According to MACE-MPA-0 (machine-learned potential), BeZnS2 (R3m) has a cell volume per atom of 17.3 A^3/atom. According to r2SCAN+D3(BJ), ZrPtS3Te (P3m1) (-0.5% biaxial strain in the (0001) plane) has a cell volume per atom of 22.7 A^3/atom. At the DFT-PBEsol level, YAlP2 (P3m1) shows a cell volume per atom of 25.1 A^3/atom. At the PET-OMAD-S (machine-learned potential) level, the Ca-Rh-Sn compound CaRhSn3 (I4mm) shows a cell volume per atom of 24.4 A^3/atom. At the MACE-MPA-0 (machine-learned potential) level, B27 titanium monosilicide (+1% (001) biaxial strain) shows a cell volume per atom of 14.9 A^3/atom. At the MACE-MPA-0 (machine-learned potential) level, Ba2AgAu (P3m1) shows a cell volume per atom of 45.7 A^3/atom. According to DFT-HSE06, As1 In3 N2 (I-4m2) has a cell volume per atom of 19.1 A^3/atom. According to DFT-HSE06, bismuth tetroxide (C2/c) has a cell volume per atom of 14.9 A^3/atom. In experiments on it, the volume is 13.98 Å³/atom (diffraction). According to DFT-r2SCAN, Mg2Pd3Sb (magnesium palladium antimonide) (P-3m1) (+2.4% (0001) biaxial strain) has a cell volume per atom of 17.1 A^3/atom. According to DFT-HSE06, c-boron nitride has a cell volume per atom of 5.8 A^3/atom. Measurements on BN (F-43m) find a volume of 5.91 Å³/atom (diffraction). According to PET-OMAD-S (machine-learned potential), Al4 As3 Ga1 N2 (I-4m2) has a cell volume per atom of 16.9 A^3/atom. According to DFT-r2SCAN, KLi2Sb (potassium lithium antimonide) (Pmmn) has a cell volume per atom of 27.5 A^3/atom.